Computed values

crystal & space group & case & measured & theory & remark & result \\
\hline
FeB-type TiSi & Pnma, no. 62 & -3.6% uniaxial strain along [010], other dimensions held & - & DFT-PBE & - & mean NN distance 2.451 Å; minimum first-shell distance around Si 2.362 Å; maximum first-shell Si–neighbour separation r$_{max}$ 2.775 Å \\
TaMoN & P4/nmm & -2.25% biaxial strain in the (110) plane, other dimensions held & - & MACE-MPA-0 (machine-learned potential) & - & strain energy per atom 28.84 meV atom⁻¹; average in-plane stress (tensile positive) -18.52 GPa \\
WMo$_{3}$S$_{3}$Se$_{5}$ & P3m1, no. 156 & - & - & GFN1-xTB (tight binding) & doubtful: it relaxed to a cell whose proportions differ from the given one's by over 8% & volume 19 Å3/atom \\
NaMnBi intermetallic & P4/nmm, no. 129 & -0.75% biaxial strain in the (110) plane & - & DFT-PBE & doubtful: the result may have an error that comes from the set-up or the analysis & electron effective mass 1.24 m_e \\
hexagonal K$_{3}$Bi & P6$_{3}$/mmc, no. 194 & - & - & DFT (LDA) & - & shear modulus (VRH average) 7.25 GPa; Young's modulus E in the Hill approximation 18.34 GPa; c$_{11}$ 25.99 GPa; c$_{12}$ 10.92 GPa; c$_{13}$ 3.70 GPa \\
Y$_{3}$Si$_{6}$N$_{11}$ & P4bm, no. 100 & - & - & DFT-PBE & - & formation energy from the elements -1.4 eV/atom \\
bismuth selenide Bi$_{2}$Se$_{3}$ & - & 2D sheet & - & DFT-PBE & - & EA 5.1 eV \\
barium lead zirconium oxide BaPbZr$_{2}$O$_{6}$ & Amm2, no. 38 & at 6 GPa & - & DFT-r2SCAN & doubtful & minimum first-shell distance around Pb 2.373 Å; maximum first-shell Pb–neighbour separation r$_{max}$ 2.373 Å \\
ZrSi$_{3}$CGe$_{3}$ & Pmm2, no. 25 & - & - & DFT-PBEsol & - & volume 19 Å3/atom \\
α-cristobalite SiO2 & P41212 & +1.12% shear strain between [110] and [001] & - & DFT-PBEsol & - & hole conductivity effective mass (directional harmonic mean) 1.797 m_e; strain energy per atom 0.422 meV atom⁻¹; shear stress 0.796 GPa \\
MoS2 & - & sheet & - & DFT-PBEsol & - & computed lowest direct bandgap 1.792 eV \\
AgCuNiSn intermetallic & Pmm2, no. 25 & - & - & DFT-PBE & - & volume 16 Å3/atom \\
Zn$_{3}$Ag$_{3}$AsP$_{2}$ & P$\bar{6}$, no. 174 & - & - & DFT-PBEsol & - & formation energy from the elements 0.2 eV/atom \\
Cd$_{2}$SeTe & P$\bar{4}$m2, no. 115 & - & - & Stillinger-Weber (force field) & - & lowest q = 0 optical phonon frequency ν$_{opt}$ (minus sign if imaginary) 88.54 1/cm \\
barium calcium antimonide BaCaSb$_{4}$ & Pm, no. 6 & -1% biaxial strain in the (100) plane & - & DFT-PBEsol & - & maximum first-shell Sb–neighbour separation r$_{max}$ 3.602 Å; strain along the (100) plane normal 0.984 % \\
Co5Pd3 & Pm & +0.5% biaxial strain in the (100) plane & - & SevenNet-l3i5 (machine-learned potential) & - & strain energy per atom 0.494 meV atom⁻¹; average in-plane stress (tensile positive) 1.190 GPa \\
B$_{2}$NP & R$\bar{3}$m, no. 166 & - & - & BLYP & - & volume 8 Å3/atom \\
Zn$_{2}$SO$_{4}$ & P2/c, no. 13 & +1.5% biaxial strain in the (001) plane, other dimensions held & - & PBE+D3(BJ) & - & mean NN distance 1.669 Å; minimum first-shell distance around O 1.478 Å; maximum first-shell O–neighbour separation r$_{max}$ 1.512 Å \\
copper zirconium hydride CuZrH$_{6}$ & R$\bar{3}$m, no. 166 & - & - & PET-MAD-S 1.6 (machine-learned potential) & - & formation energy from the elements 0.1 eV/atom \\
GaAlAsSb & R3m & - & - & DFT-PBEsol & - & formation energy from the elements -0.2 eV/atom \\
beryllium carbide Be$_{2}$C & Fm$\bar{3}$m, no. 225 & - & Poisson's ratio 0.1 & DFT (LDA) & - & Poisson's ratio (Hill) 0.086; polycrystalline longitudinal elastic wave velocity v$_{l}$ 14.63 km s⁻¹; isotropic aggregate V$_{S}$ 9.846 km s⁻¹; Debye temperature (elastic) 1712 K \\
gallium telluride GaTe & - & 2D sheet, -2% biaxial strain in its plane & - & DFT-r2SCAN & - & strain energy per atom 8.063 meV atom⁻¹; average in-plane stress (tensile positive) -1.764 N/m \\
In$_{3}$GaTe$_{2}$Se$_{2}$ & P3m1, no. 156 & - & - & PBE+D3(BJ) & doubtful: the gap is so narrow that the bands may be inverted & hole conductivity effective mass (directional harmonic mean) 0.071 m_e \\
AlBNSb & Cm, no. 8 & -2.25% uniaxial strain along [010] & - & DFT-r2SCAN & - & N(E) within ~0.2 eV of E$_{F}$ 0.278 states/eV per atom; strain energy per atom 4.529 meV atom⁻¹; σ (uniaxial, tension positive) -2.796 GPa \\
Ti$_{2}$Ni intermetallic & I4/mcm, no. 140 & on the lattice of Zr2Ni & - & DFT-r2SCAN & - & N(E) within ~0.2 eV of E$_{F}$ 1.842 states/eV per atom \\
scandium aluminum nitride Sc$_{5}$Al$_{2}$N$_{7}$ & R$\bar{3}$m, no. 166 & - & - & DFT-PBE & - & formation energy from the elements -1.7 eV/atom \\
NbMoIr$_{6}$ intermetallic & P$\bar{6}$m2, no. 187 & - & - & SevenNet-0 (machine-learned potential) & - & formation energy from the elements -0.4 eV/atom \\
zirconium titanium nitride ZrTi$_{3}$N$_{4}$ & P4/mmm, no. 123 & - & - & DFT-PBE & - & N(E) within ~0.4 eV of E$_{F}$ 0.430 states/eV per atom \\
indium aluminum selenide InAlSe$_{3}$ & P6$_{3}$/mmc, no. 194 & - & - & DFT (LDA) & doubtful & N(E) within ~0.2 eV of E$_{F}$ 0.018 states/eV per atom \\
Ca2CuO2Cl2 & I4/mmm & +1.2% shear strain between [110] and [001] & - & DFT-PBEsol & - & mean NN distance 2.305 Å; minimum first-shell distance around Ca 2.464 Å; maximum first-shell Ca–neighbour separation r$_{max}$ 2.475 Å \\
cadmium chloride CdCl$_{2}$ & P6$_{3}$mc, no. 186 & - & CdCl2 (R-3m): band gap 6.4 eV (single crystal, near-normal-incidence reflectance) & DFT-HSE06 & - & computed lowest direct bandgap 4.957 eV \\
B2 RuAl & Pm-3m & - & - & DFT-PBEsol & - & N(E) within ~0.2 eV of E$_{F}$ 0.786 states/eV per atom; mean Fermi speed 5.623 10⁵ m/s \\